HSE06 run on scheelite-type barium tungsten oxide (remark: the highest polar mode's) finished: TO phonon at Γ = 821 cm⁻¹
SCAN run on 1T-zirconium(IV) selenide in #164 (remark: without LO-TO splitting) finished: top optical phonon = 249 cm⁻¹
rev-vdW-DF2 run on cubic barium metatitanate in #221 finished: lattice constant a = 3.996 Å [experimental value: a = 4.009 Å (cubic, phase above 120 C)]
BEEF-vdW run on filled skutterudite LaRu4P12 finished: elastic constant C33 = 282 GPa, elastic constant C44 = 102 GPa, elastic constant C66 = 102 GPa
GGA-PBE run on LaIr3 in #166 finished: energy of formation = -0.5 eV per atom
vdW-DF2 run on Co2MnGe in #225 finished: lattice constant a = 5.872 Å [experimental value: a = 5.76 Å (polycrystal, 295 K, X-ray diffraction)]
r²SCAN0 run on wurtzite beryllium monoxide, structure relaxed at the r²SCAN level finished: computed least direct gap = 10.89 eV [experimental value: band gap 10.6 eV (wurtzite)]
revTPSS run on chalcopyrite zinc germanium diphosphide finished: isotropic shear modulus = 48.7 GPa, isotropic Young's modulus = 121 GPa, isotropic Poisson's ratio = 0.247, elastic constant C11 = 124 GPa, elastic constant C12 = 56.2 GPa, elastic constant C13 = 58.8 GPa
HSE06 run on CaNb2O6 in Pbcn finished: lattice constant a = 14.981 Å, lattice constant b = 5.826 Å, lattice constant c = 5.196 Å [experimental value: a = 14.926, b = 5.752, c = 5.204 Å (diffraction, on the paper's own axes)]
MS2 run on A15 Nb3Pb in #223 finished: lattice constant a = 5.322 Å [experimental value: a = 5.27 Å (Cr3Si type)]
r²SCAN+D3 run on UO2 in Fm-3m finished: volume = 14 Å³ per atom [experimental value: volume 13.63 Å³/atom (diffraction)]
rVV10 run on ZrAu2 in #139 finished: spin moment of Zr = 0.11 μB
MS2 run on claudetite (arsenious oxide) in #14 finished: lattice constant a = 4.543 Å, lattice constant b = 13.476 Å, lattice constant c = 6.871 Å, cell angle β = 127.36 degrees [experimental value: a = 4.546, b = 13.001 Å (X-ray diffraction, on the paper's own axes)]
rev-vdW-DF2 run on L12 HfRh3 finished: volume = 15 Å³ per atom [experimental value: volume 14.96 Å³/atom (diffraction)]
r²SCAN with spin-orbit coupling run on Sr3Cu2Sc2O5S2 in #139, structure relaxed at the r²SCAN level finished: computed least direct gap = 2.24 eV [experimental value: band gap 3.11 eV (powder, diffuse reflectance)]
revPBE+D3 run on Co2TiSi in Fm-3m finished: energy of formation = -0.8 eV per atom [experimental value: formation enthalpy -245 kJ/mol (give or take 0.018, at 298 K, by direct synthesis calorimetry)]
PBE0 run on pyrite-type nickel disulphide finished: lattice constant a = 5.742 Å [experimental value: a = 5.687 Å]
r²SCAN+rVV10 run on Sr2CuO2Br2 in I4/mmm finished: cohesive energy = 4.62 eV per atom
GGA-PBE run on skutterudite rhodium triarsenide finished: elastic constant C33 = 221 GPa, elastic constant C44 = 69.5 GPa, elastic constant C66 = 69.5 GPa
r²SCAN run on 3R-ZrCl2 in R3m finished: lattice constant a = 3.406 Å, lattice constant c = 20.396 Å [experimental value: a = 3.38 Å (3-layer polytype)]
HSE06+D3 run on rock-salt rubidium iodide in #225 finished: energy of formation = -1.7 eV per atom [experimental value: formation enthalpy -328 kJ/mol (298 K)]
vdW-DF3-opt2 run on rock-salt strontium monoxide finished: bulk modulus = 93 GPa [experimental value: bulk modulus 89.28 GPa (298 K, isothermal)]
RPBE run on Ba5Ta4O15 in #164 finished: lattice constant a = 5.895 Å, lattice constant c = 12.110 Å [experimental value: a = 5.789, c = 11.82 Å (298 K, powder X-ray diffraction)]
PBEsol, Reuss's bound at 300 K, on the crystal relaxed again in that run on zinc monoselenide finished: bulk modulus = 63 GPa [experimental value: bulk modulus 62.4 GPa (zincblende)]